Formula & Symmetry & System & measured & Functional & Remark & Result \\
\hline
LaSnBi(130) surface & Cmcm, No. 63 & - & - & r²SCAN & - & r2SCAN molecular adsorption energy of N₂ -0.74 eV \\
CoNi₃Si₄(012) surface & P2₁/m, No. 11 & no spin & - & r²SCAN & - & surface energy γ 1.8 J m⁻² \\
thallium bismuth sulfide & R3̄m, No. 166 & - & volume = 26.59 Å³/atom (295 K, diffraction) & r²SCAN & - & V/N 27 Å^3/atom \\
Sc₃NiSn₂ & Pnma, No. 62 & - & - & r²SCAN & the magnetic order is undecided & largest atomic magnetic moment 0.17 μB; magnetization 0.06 T; abs(P(E_F)) 5 %; energy advantage of parallel spin alignment over the best alternative arrangement 1 meV per magnetic atom \\
Tl3PbBi & C2/m & - & - & r2SCAN+rVV10 & - & total magnetic moment per atom 0.0 Bohr magnetons per atom \\
Na₃GdI₆ & C2, No. 5 & - & - & HSE & - & computed VBM–CBM gap 4.1 eV \\
BiGeTe₃ & P3̄1m, No. 162 & point defect V_Te⁰ & - & r2SCAN+rVV10 & - & M_tot(with vacancy) − M_tot(pristine) 0.00 μB \\
TmAgTe₂ & P3̄m1, No. 164 & - & - & r2SCAN+rVV10 & - & V/N 28 Å^3/atom \\
Li₂SnI₆ & P3̄1m, No. 162 & - & - & r2SCAN+rVV10 & - & V/N 35 Å^3/atom \\
Mg3Ni2Ga9 & Immm & - & - & r2SCAN+rVV10 & - & formation energy -0.2 eV/atom \\
V4O7 & P-1 & - & - & r²SCAN & - & rigidity modulus 88 GPa; modulus of elasticity 232 GPa \\
AgIn5Se4S4 & P-42m & - & - & r2SCAN+rVV10 & - & V/N 27 Å^3/atom \\
Pt₂AgH₂ & I4/mmm, No. 139 & - & - & r²SCAN & - & total magnetic moment per atom 0.0 Bohr magnetons per atom \\
GeMoO4 & I41md & (301) surface & - & r²SCAN & - & surface energy γ 1.1 J m⁻² \\
Ni₅B₂ & C2/c, No. 15 & - & - & GGA-PBEsol & - & rigidity modulus 86 GPa; modulus of elasticity 233 GPa \\
BaIrGa₃ & Imma, No. 74 & - & - & r²SCAN & - & ρ 8.06 g/cm^3; E_compound − E_competing phases 0 meV per atom; crystal binding energy relative to isolated atoms 4.12 eV/atom; N(E_F) 0.27 per eV per atom \\
MnTaNbO₆(031) surface & P2₁2₁2, No. 18 & - & - & r²SCAN & - & surface energy γ 1.1 J m⁻² \\
CuCd₂AlSeS₃ & Cm, No. 8 & - & - & r²SCAN & - & incompressibility 68 GPa \\
GaAl2N3 & Cmc21 & - & GaAl2N3 (alloy, P63mc): band gap = 4.87 eV (film, optical transmittance and reflectance) & HSE & - & computed minimum direct band gap 4.78 eV; bandgap calculated with spin–orbit coupling (SOC) 4.78 eV \\
La3Au4In7 & C2/m & (112) surface & - & r²SCAN & on (112), N next to La, H to Au and La & E_a(NH₃(g) dissociative adsorption, r2SCAN) 0.15 eV; NH₃ dissociation barrier relative to the adsorbed molecule at the r2SCAN level 1.20 eV; transition-state energy E_TS for dissociative adsorption of NH₃ (r²SCAN) 0.153 eV \\
MnSc2O4 & Fd-3m & - & - & r²SCAN & - & total magnetic moment per atom 0.0 Bohr magnetons per atom \\
V12Ga3Ge & Pmmm & (011) surface & - & r²SCAN & - & surface energy γ 2.2 J m⁻² \\
Lu₇Ru₂Te₂ & Imm2, No. 44 & - & - & r²SCAN & the magnetic order is undecided & largest atomic magnetic moment 0.19 μB; magnetization 0.00 T; abs(P(E_F)) 0.00 %; energy advantage of parallel spin alignment over the best alternative arrangement 0.0 meV per magnetic atom \\
Al₁₅Sn₈MoO₃₂ & P1, No. 1 & - & - & r²SCAN & - & V/N 14 Å^3/atom \\